Computed values

MgMn4Se5 [I-4] was studied in hybrid DFT (HSE06), where its calculated E_g equals 3.26 eV.

orthorhombic Ni4Nb2O9 [Pbcn] was studied in r2SCAN+U (remark: the magnetic order is undecided), where its magnetic moment equals 0.00 Bohr magnetons per atom.

Within DFT (PBE), Ta2VCo3 [R-3m] is found to have a magnetic moment of 0.00 Bohr magnetons per atom.

Within PBEsol+DMFT at 600 K with U = 6 eV and J = 0.82 eV, YMnI [P-3m1] (u: 6.0, j: 0.82, double counting: following, kelvin: 600) is found to have a magnetic-ion contribution to the states at the poorer edge of the DMFT gap (0 if there is no gap or a wide band sets it) of 0.0 %.

MnOF [C2/m] was studied in a test of r2SCAN+U's magnetic order (no splitting calculated), where its average altermagnetic spin splitting (HSE06) equals 0.000 eV.

Within DFT (PBE), vanadium(III) nitride [P63/mmc] is found to have an average volume per atom of 8.7 Å3/atom. Measurements on VN (Fm-3m) find a volume of 8.77 Å³/atom (diffraction).

Within DFT (r2SCAN), Ti3Fe2Co2Si [P-4m2] is found to have an average volume per atom of 12.3 Å3/atom.

Within DFT (r2SCAN), Np2Se5 [P42/nmc] is found to have a magnetic moment of 1.00 Bohr magnetons per atom.

NiCrO(AsO4) [C2/c] was studied in r2SCAN+U, where its magnetic moment equals 0.12 Bohr magnetons per atom.

Within r2SCAN+rVV10, CuMnCl4 [P21/c] is found to have a formation energy with respect to competing phases of 20 meV per atom.

Within DFT (r2SCAN), BaSrPb2O6 [P21/m] is found to have a formation enthalpy of -1.91 eV atom⁻¹.

Ba2Ca2Sb2O [I4/mmm] was studied in r2SCAN+rVV10, where its shear modulus equals 30 GPa and its Young's modulus equals 73 GPa.

Ag2BaSiSe4 [I-42m] was studied in DFT (r2SCAN), where its ρ equals 5.50 g/cm^3, its formation energy with respect to competing phases equals -29 meV per atom and its atomisation energy per atom equals 3.75 eV atom⁻¹. When it is measured, the density is 5.631 g/cm³ (tetragonal, calculated from X-ray cell).

trilithium vanadate [Pmn21] was studied in DFT (r2SCAN), where its formation enthalpy equals -2.56 eV atom⁻¹.

NaCaVO4 [Cmcm] was studied in r2SCAN+rVV10, where its formation enthalpy equals -2.87 eV atom⁻¹.

Within DFT (r2SCAN), Ni2BeSi2 [P-3m1] is found to have a formation enthalpy of -0.47 eV atom⁻¹.

Cu4V2O9 [P-1] was studied in DFT (r2SCAN), where its magnetic moment equals 0.00 Bohr magnetons per atom.

Within DFT (r2SCAN), Ba2MgInBi4 [Cm] is found to have a ρ of 7.26 g/cm^3, a formation energy with respect to competing phases of 58 meV per atom, an atomisation energy per atom of 2.84 eV atom⁻¹ and a DOS(E_F) of 0.26 per eV per atom.

NbBr3Cl [Cc] (no spin) was studied in r2SCAN+D4, where its average volume per atom equals 28.0 Å3/atom.

Within r2SCAN+rVV10, Hg2PtSe2 [Pbam] is found to have a ρ of 11.14 g/cm^3, a formation energy with respect to competing phases of 164 meV per atom, an atomisation energy per atom of 2.75 eV atom⁻¹ and a DOS(E_F) of 0.31 per eV per atom.

Within hybrid DFT (HSE06), strontium selenogallate [Cccm] is found to have a calculated E_g of 2.81 eV.

NiCoTe4 [P2/m] was studied in r2SCAN+rVV10, where its magnetic moment equals 0.00 Bohr magnetons per atom.

K2HgSnTe4 [I-42m] was studied in PBEsol, harmonic, where its lowest zone-centre optic phonon wavenumber calculated with PBEsol (negative when imaginary) equals 27 cm-1, its PBEsol wavenumber of the highest mode at q = 0 with no LO-TO correction equals 183 cm-1, its PBEsol-calculated frequency of the lowest-lying cell-doubling phonon (negative for an unstable mode) equals 20 cm-1, its largest imaginary phonon frequency from PBEsol (shown as negative, 0 if none) equals 0 cm-1, its maximum lattice vibrational frequency at the PBEsol level equals 188 cm-1 and its ⟨ω_ph⟩ from PBEsol equals 90 cm-1.

rubidium silicofluoride [P-3m1] was studied in hybrid DFT (HSE06), where its calculated E_g equals 9.67 eV.

Within DFT (PBE), Mn4O3(OH)3Br2 [R3m] is found to have a largest site-resolved magnetic moment of 3.99 μ_B, a magnetization of 0.42 T and an energy of the lowest non-ferromagnetic order relative to the ferromagnetic state of -72 meV per magnetic atom.

HgNiS2 [C2/m] was studied in r2SCAN+rVV10, where its average volume per atom equals 19.3 Å3/atom.

Within r2SCAN+rVV10, lithium hydroselenide [Ama2] is found to have a magnetic moment of 0.00 Bohr magnetons per atom.

Within DFT (PBE), Ti9O [C2/m] is found to have a formation enthalpy of -0.55 eV atom⁻¹.

Within DFT (r2SCAN), CuB3Se5 [P1] is found to have a ρ of 5.31 g/cm^3, a formation energy with respect to competing phases of 84 meV per atom and an atomisation energy per atom of 4.04 eV atom⁻¹.

AgCuF4 [P-1] was studied in DFT (r2SCAN), where its average volume per atom equals 13.3 Å3/atom.

Ca2Ru4ZnGe3 [I4/mmm] was studied in DFT (r2SCAN), where its ρ equals 7.11 g/cm^3, its atomisation energy per atom equals 4.62 eV atom⁻¹ and its DOS(E_F) equals 0.70 per eV per atom.

Within DFT (r2SCAN), SrEuRu4As4 [P4/mmm] is found to have a bulk modulus of 84 GPa.